Simulation summary

MgZnO$_{2}$ (space group P-4m2, #115) was studied in GLLB-SC, where its hole effective mass (harmonic mean over directions) equals 1.075 mₑ.

Within GW (G0W0 from PBE), zinc-blende boron nitride (at a pressure of 1.5 GPa) (remark: doubtful: the pseudopotential, basis or grid may have caused an error) is found to have a computed minimum direct energy gap of 10.88 eV. Measurements on BN (hexagonal (layered), P63/mmc) find a smallest direct gap of 6.42 eV (film, 300 K, photocurrent excitation spectroscopy).

Within GW (G0W0 from PBE), SiS2-type beryllium dichloride (+2% biaxial (100) strain at constant perpendicular cell length) is found to have a computed minimum direct energy gap of 9.352 eV.

Ba$_{2}$ZrPbO$_{6}$ (space group P4/mmm, #123) (+2.4% biaxial (001) strain at constant perpendicular cell length) was studied in DFT-PBEsol (remark: without LO-TO splitting), where its highest Γ-point phonon frequency equals 679 cm⁻¹.

Zr$_{3}$C$_{2}$ (space group P6$_{3}$/mmc, #194) (at a pressure of 4 GPa) was studied in PET-OMat-S (machine-learned potential), where its volume per atom equals 15.5 Å³/atom.

Within DFT (LDA), InScNAs (space group P3m1, #156) is found to have a volume per atom of 19.5 Å³/atom.

Cd$_{2}$AsI (space group R3m, #160) was studied in DFT (LDA) (remark: doubtful: it includes the strain energy of another functional's geometry), where its E$_{f}$ equals -0.28 eV/atom.

MgMnTe2 (space group P3m1) (on the lattice of MgZnTe2) was studied in PBE0, where its net spin moment equals 1.25 Bohr magnetons per atom.

AlAg (space group P4/nmm, #129) (at the lattice parameters of AlCu) was studied in DFT-PBEsol, where its DOS within ~0.2 eV of E$_{F}$ equals 0.191 states/eV per atom and its ⟨v$_{F}$⟩ equals 9.909 10⁵ m/s.

Within DFT-PBEsol, CdMgSSe (space group P3m1) is found to have a volume per atom of 25.4 Å³/atom.

the potassium lithium tin nitride KLiSnN2 (space group P-4m2) (+0.5% biaxial strain in the (100) plane) was studied in DFT-PBEsol, where its c lattice constant equals 6.249 angstrom, its ρ$_{calc}$ equals 3.738 g cm⁻³, its mean distance to the closest neighbouring atom equals 2.245 angstrom, its shortest Li–neighbor distance in the first coordination shell equals 2.103 angstrom, its distance from Li to its farthest first-shell neighbor equals 2.111 angstrom and its strain along the (100) plane normal equals -0.232 %.

Within DFT-PBEsol, thallium tetrafluoroaluminate (TlAlF$_{4}$) (space group P4/mmm, #123) (uniaxial strain ∥ [001]: +1.5%) is found to have a volume per atom of 14.1 Å³/atom. As measured, unstrained TlAlF4 (P4/mmm) has a volume of 14.36 Å³/atom (diffraction).

magnesium tin nitride (MgSnN$_{2}$) (space group P3m1, #156) was studied in DFT (r2SCAN) (remark: without LO-TO splitting), where its highest Γ-point phonon frequency equals 674 cm⁻¹.

strontium tin oxide (SrSnO$_{3}$) (space group Imma, #74) (ε$_{biax}$ = -1.5% in the (001) plane) was studied in MACE-MPA-0+D3(BJ) (machine-learned potential), where its volume per atom equals 13.2 Å³/atom. Experiment gives unstrained SrSnO3 (Pnma) a volume of 13.13 Å³/atom (diffraction).

Within revTPSS, Si$_{4}$GeSn$_{3}$ (space group Cmm2, #35) is found to have a volume per atom of 25.5 Å³/atom.

Within DFT (LDA), trigonal elemental selenium (space group P3$_{2}$21, #154) is found to have a lowest Γ-point phonon frequency excluding acoustic modes (imaginary reported as negative) of 136.9 cm⁻¹.

Within PBE+D3(BJ), the molybdenum rhenium sulfide Mo2ReS6 (space group P3m1) (+1.5% biaxial strain in the (0001) plane) is found to have a strain along the (0001) plane normal of -1.114 %.

BaPbF6 (space group R-3m) was studied in DFT-PBEsol, where its lattice parameter a equals 7.610 angstrom, its c lattice constant equals 7.576 angstrom, its ρ$_{calc}$ equals 6.011 g cm⁻³ and its mean distance to the closest neighbouring atom equals 2.173 angstrom. Experimentally, it has a = 7.45, c = 7.53 Å (diffraction).

TaSbO5 (space group I4mm) (at 5 GPa) was studied in DFT (LDA), where its volume per atom equals 17.6 Å³/atom.

Zn6S2Se3Te (space group P3m1) was studied in Stillinger-Weber (force field), where its compression modulus equals 84 GPa.

LiCd (space group Pm-3m) was studied in MACE-MPA-0 (machine-learned potential), where its volume per atom equals 18.4 Å³/atom.

Within DFT (r2SCAN), Y2PCl3 (space group P4/mmm) (-3% biaxial strain in the (100) plane) is found to have a DOS within ~0.2 eV of E$_{F}$ of 0.162 states/eV per atom.

Within revPBE, SnSi7C8 (space group Pm) is found to have a computed band gap E$_{g}$ of 1.51 eV.

Within DFT-PBEsol, AlB2-type YB2 (space group P6/mmm) is found to have a volume per atom of 11.8 Å³/atom. When it is measured, the volume is 12.12 Å³/atom (diffraction).

Within DFT-PBE, Dy3Mn2Sn9 (space group Immm) is found to have a volume per atom of 25.3 Å³/atom.

Within DFT (r2SCAN), Pd$_{4}$SiGe (space group P-6m2, #187) is found to have an E$_{f}$ of -0.43 eV/atom.

Within PET-MAD-S 1.6 (machine-learned potential), LaAlRu (space group Imma, #74) (ε$_{biax}$ = +2.25% in the (001) plane) is found to have a strain-induced change in total energy of 9.832 meV atom⁻¹ and a direction-averaged in-plane stress σ$_{ip}$ (positive for tension) of 3.373 GPa.

LuSc$_{2}$F$_{9}$ (space group Cmmm, #65) was studied in DFT-PBEsol (remark: doubtful), where its hole effective mass (harmonic mean over directions) equals 2.515 mₑ.

Within PBE+D3(BJ), SnSiTe (space group P4/nmm, #129) is found to have a volume per atom of 23.9 Å³/atom.

Ba$_{2}$Ti$_{2}$Co$_{2}$As$_{4}$O (space group I4/mmm, #139) (ε$_{biax}$ = +2.4% in the (001) plane) was studied in CHGNet 0.3.0 (machine-learned potential), where its volume per atom equals 20.5 Å³/atom.

Within DFT-PBE, Al2PAs (space group R3m) (-1.5% uniaxial strain along [0001]) is found to have a volume per atom of 22.0 Å³/atom.

Within DFT-PBE, HfZrN$_{2}$ (space group P4/mmm, #123) (uniaxial strain ∥ [110]: -1.5%) is found to have a lattice parameter a of 3.210 angstrom, a c lattice constant of 4.577 angstrom, a ρ$_{calc}$ of 10.49 g cm⁻³, a mean distance to the closest neighbouring atom of 2.250 angstrom, a shortest N–neighbor distance in the first coordination shell of 2.250 angstrom and a distance from N to its farthest first-shell neighbor of 2.290 angstrom.